First-principles data

Within MACE-MPA-0 (machine-learned potential), PbV2O6 (lead(II) metavanadate) in P-31m is found to have a K0 of 95 GPa. Experiment gives PbV2O6 (Pnma) a bulk modulus of 86.1 GPa (synchrotron powder X-ray diffraction under pressure in neon).
Within HSE06+D3(BJ), P2S3 (diphosphorus trisulfide) in Pnma is found to have a calculated Eg of 1.4 eV.
Fe9Al2Ga in C2/m (C2/m order) was studied in MACE-MPA-0 (machine-learned potential), where its formation energy per atom equals -0.2 eV per atom.
NpRh2Ge2 in I4/mmm was studied in MACE-MPA-0 (machine-learned potential), where its formation energy per atom equals -0.6 eV per atom.
Within OFR2, Mn3NP in Cmcm (no spin) (remark: doubtful: it includes the strain energy of another functional's geometry) is found to have an energy referenced to the solution from a ferromagnetic initial guess of 216.9 meV per Mn atom.
InGa6P4Sb3 in Cm (uniaxial [010] strain of +0.5%) was studied in GGA-PBEsol, where its total energy per atom referenced to zero strain equals 0.151 meV per atom and its stress along the uniaxial loading direction (positive for tension) equals 0.482 GPa.
Within HSE, NaLi2Ba3SbBi2 in Imm2 (remark: doubtful: it includes the strain energy of another functional's geometry) is found to have an energy per atom referenced to the Amm2 atomic arrangement of -0.156 meV per atom.
K2Na2PoSe in P4/nmm was studied in LDA, where its formation energy per atom equals -1.1 eV per atom.